Computed values

| formula | space group | system | functional | remark | result | experiment |
|---|---|---|---|---|---|---|
| PbZr$_2$SiO$_8$ | I$\bar{4}$m2, #119 | uniaxial strain ε = +2.4% along [001] | GGA-PBE | - | computed band gap 2.03 eV | - |
| K$_6$Si$_2$O$_7$ | P2$_1$/c, #14 | at 16 GPa | MACE-MPA-0 (machine-learned potential) | - | volume 14.1 Å³/atom | K6Si2O7 (P21/c) at ambient pressure: volume 17.05 Å³/atom (diffraction) |
| MnSe (manganese selenide) | Pmc2$_1$, #26 | uniaxial strain ∥ [100]: -3%, transverse dimensions constant | GGA-PBE | - | largest spin moment on one atom 4.370 μB | - |
| SnHgLi | P6$_3$/mmc, #194 | - | MACE-MPA-0 (machine-learned potential) | - | volume 22.8 Å³/atom | - |
| V$_2$Co$_4$O$_9$ | P$\bar{3}$c1, #165 | - | PBE+U | - | lattice constant a 5.091 Å; lattice constant c 13.78 Å | - |
| Nb$_2$AgNaO$_6$ | R3, #146 | - | SevenNet-l3i5 (machine-learned potential) | - | volume 12.7 Å³/atom | - |
| Al$_4$GaInN$_6$ | Cm, #8 | - | GGA-PBEsol | doubtful | hole mass (harmonic mean over directions) 0.890 m_e | - |
| CrBrCl | P4/nmm, #129 | - | GGA-PBE | - | formation energy -0.42 eV/atom | - |
| TiNbMo2 | C2/m | - | LDA | without LO-TO splitting | highest zone-center phonon frequency 268 cm-1 | - |
| TiO$_2$ (titanium dioxide) | Pnma, #62 | under +0.75% shear between [100] and [010] | GGA-PBEsol | - | static dielectric constant 13.1 | unstrained TiO2 (rutile, P42/mnm): static permittivity 173 (single crystal, along the principal crystal axis) |
| NbVO$_4$ | I$\bar{4}$m2, #119 | ferromagnetic (110) sheets with alternating magnetization | GGA-PBEsol | - | density 4.902 g/cm³; mean distance to the nearest neighbour 1.971 Å | - |
| ordered Hf$_{0.6}$Zr$_{0.4}$S$_2$ | C2/m, #12 | - | GGA-PBE | doubtful | mean electron effective mass 0.58 m_e | - |
| AuPO$_2$ | R$\bar{3}$m, #166 | - | LDA | doubtful | density of states within about 0.2 eV of the Fermi level 0.086 states/eV per atom | - |
| ordered Ge$_{2.5}$Si$_{0.5}$N$_4$ | R$\bar{3}$m, #166 | under biaxial strain of +2% in the (10$\bar{1}$0) plane | revPBE | - | computed band gap 1.94 eV | - |
| PbGeSeS$_3$ | P1, #1 | - | GGA-PBEsol | - | formation energy -0.15 eV/atom | - |
| Al$_6$WTa | C2/m, #12 | - | GGA-PBE | - | density of states within about 0.2 eV of the Fermi level 0.390 states/eV per atom | - |